DFT results

With DFT-PBE, we obtain for the (100) face of WGeSi [I4mm] (6.6 Å thick film) a mean nearest-neighbour distance of 2.594 Å, a geometric slab thickness excluding atomic radii of 5.217 Å and a shortest interatomic distance of 2.539 Å.
With PBE+D3(BJ), we obtain for Sb substituting for Se (site 2 of 2) in In4TeSe2S [P3m1] (1 in 8) a ΔE_sub of 1.76 eV.
Calculations on K₂AgBi [Cmcm] with MACE-MPA-0 (machine-learned potential) yield an E_form of -0.34 eV atom⁻¹.
Calculations on Ba₂SrPbO [P4/mmm] with MACE-MPA-0 (machine-learned potential) yield an E_form of -1.43 eV atom⁻¹.
With DFT-HSE06, we obtain for a 2D slab of 4H-SnS₂ (3L) a calculated band-gap energy of 2.13 eV. In experiments on bulk SnS2 (4-layer polytype, P63mc), the band gap is 2.22 eV (optical absorption).
Calculations on hcp Ru with DFT-r2SCAN yield a density of states N(E) averaged over approximately EF ± 0.4 eV of 0.783 states/eV per atom.
Calculations on the (100) surface of TaWSi4 [Cmmm] (9.1 Å film) with DFT-PBEsol yield a mean nearest-neighbour distance of 2.577 Å, a geometric slab thickness excluding atomic radii of 7.016 Å and a shortest interatomic distance of 2.493 Å.
With PET-OMAD-S (machine-learned potential), we obtain for a neutral N interstitial (Nᵢ) in HfTi₂N₃ [I4/mmm] (30-site supercell, all Δμ = 0 relative to the elemental phases) a defect formation energy of 2.97 eV.
With PET-MAD-S 1.6 (machine-learned potential), we obtain for TaSiC2 [P63mc] (remark: without LO-TO splitting) a highest-frequency Γ mode without LO–TO splitting of 780 cm-1.
Calculations on a S dopant on a Br site (S_Br) in Na₄PBr [R3̄m] (1/4 substitution) with DFT (LDA) (remark: doubtful) yield a net spin magnetization integrated over the cell of 0.000 μB and a largest on-site spin moment of 0.000 μB.
With DFT-PBEsol, we obtain for beta-tin Si [I4₁/amd] a cell volume per atom of 15.0 Å3/atom. Measurements on Si (Fd-3m) find a volume of 20.02 Å³/atom (diffraction).
With DFT-PBEsol, we obtain for a sheet of Ge4SeS3 an IP of 4.85 eV.
With DFT-PBEsol, we obtain for ordered Cd₀.₇₅Zn₀.₂₅Te₀.₂₅Se₀.₇₅ [R3m] a calculated band-gap energy of 0.63 eV.
Calculations on a 2D slab of ordered W₀.₅Mo₀.₅O₃ [Pmc2₁] (1L) with LAK (remark: doubtful) yield a CBM depth below vacuum of 7.56 eV.
With HSE03, we obtain for the (110) face of KBiS₂ [P4/mmm] (17.8 Å thick film) (remark: doubtful: the step to a band edge, which was taken from another method's bands, may not hold here) an IP of 4.53 eV.
Calculations on a neutral Ti vacancy in TiCuAl [P3m1] (27-atom cell) with DFT (LDA) (remark: doubtful: the moment doesn't fit the electron count, so bands are partly filled on this k-mesh) yield a net spin magnetization integrated over the cell of 1.179 μB and a largest on-site spin moment of 0.197 μB.
With DFT-PBEsol, we obtain for the (110) face of PtNiSi₂ [P4mm] (4.6 Å thick film) a mean nearest-neighbour distance of 2.334 Å, a geometric slab thickness excluding atomic radii of 2.587 Å and a shortest interatomic distance of 2.272 Å.
Calculations on a 2D slab of As₃SbSe₃Te₃ with DFT-r2SCAN (remark: doubtful) yield an IP of 5.52 eV.
With PBE+D3(BJ), we obtain for TiSnS4 [P2/m] a density of states N(E) averaged over approximately EF ± 0.4 eV of 0.195 states/eV per atom.
With DFT-PBEsol, we obtain for the (101) face of bct In (10.8 Å thick film) a mean nearest-neighbour distance of 3.211 Å and a geometric slab thickness excluding atomic radii of 7.817 Å.
With optB88-vdW, we obtain for a 2D slab of CdI2-type HfS₂ (3L) (remark: doubtful: the cell isn't fully relaxed) a cleaving energy of 0.41 J/m^2.
With r2SCAN+D3(BJ), we obtain for neutral antisite S on the Te sublattice (S_Te) in ordered HfS₀.₅SeTe₀.₅ [P3m1] (24-atom simulation cell) (remark: doubtful: the average over energy may be far from the value at the Fermi level itself, and can even change the other way) a density of states N(E) averaged over approximately EF ± 0.4 eV of 0.259 states/eV per atom.
Calculations on a slab cut parallel to the (0001) plane of Li₅In₄ (around 9 Å thick, {111} surface in the parent cubic setting) with DFT-r2SCAN yield a calculated band-gap energy of 0.00 eV.
Calculations on the (112̄0) face of B4 MgSe (8.4 Å thick film) with HSE06@PBE yield a calculated band-gap energy of 3.79 eV. Experiment gives bulk MgSe (zinc blende, F-43m) a band gap of 4.05 eV (300 K).